- Cu3FeGa2Rh2O9 (space group P-6m2): r²SCAN+U gain of a spin spiral over the lowest collinear order 20.6 meV per magnetic atom, twist of the spin spiral 779 ° per nm, period of the spin spiral 5 Å, angle from collinear of the spiral's nearest spins that turn 60 °
- Sc2B (space group P-3m1): r2SCAN density 2.60 g/cm³, cohesive energy 4.81 eV/atom, states at Fermi level 0.683 per eV per atom
- TaNb2Se5 (space group P1): r²SCAN+rVV10 energy of formation -1.0 eV/atom
- CrRhP (space group P-62m): r2SCAN largest atomic moment 3.16 μB, magnetisation 0.00 T, size of the spin polarisation at Fermi level 0.00 %, lead of parallel spins over the best other order -70 meV per magnetic atom
- RbPO3(22-1) (space group C2/c): r2SCAN surface energy 0.1 J/m2
- LiBaNbTe4 (space group I-4): r²SCAN+rVV10 bulk modulus 22 GPa
- delta-MoN(30-31) (space group P63mc): r2SCAN surface energy 2.5 J/m2
- Co5AlSi2 (space group R-3m): r2SCAN volume 11 Å³/atom
- KInSe2 (space group C2/c): HSE06 computed band gap 2.5 eV; vs experiment: KInSe2 (C2/c): optical gap = 2.71 eV (at an unstated temperature, from a Tauc plot of absorption, on a film)
- IrV2O7 (space group P-1): r²SCAN+rVV10 computed band gap 0.0 eV
- FeSc2RuTe6 (space group F222): r²SCAN+rVV10 largest atomic moment 3.44 μB, magnetisation 0.00 T, size of the spin polarisation at Fermi level 0.00 %, lead of parallel spins over the best other order -39 meV per magnetic atom
- MnCoNi2Al2 (space group P4/mmm): r2SCAN volume 12 Å³/atom
- NiPd2Zn (space group P4/mmm), double counting: fixed, bands: r2scan, kelvin: 600: r²SCAN+DMFT at 600 K with a fixed double counting, paramagnetic paramagnet's gap by DMFT 0.0 eV, paramagnet's largest lasting local moment along one axis by DMFT 0.55 μB, largest instantaneous local moment along one axis by DMFT 1.00 μB
- LaSc2NbS6 (space group P21/c): r²SCAN+rVV10 volume 21 Å³/atom
- Fe3ScRh2O9 (space group P63/mcm): r²SCAN+U (remark: the magnetic order is undecided) largest atomic moment 3.78 μB, magnetisation 0.35 T, lead of parallel spins over the best other order -253 meV per magnetic atom
- Ti2TaVN6 (space group P4mm): PBEsol computed band gap 0.0 eV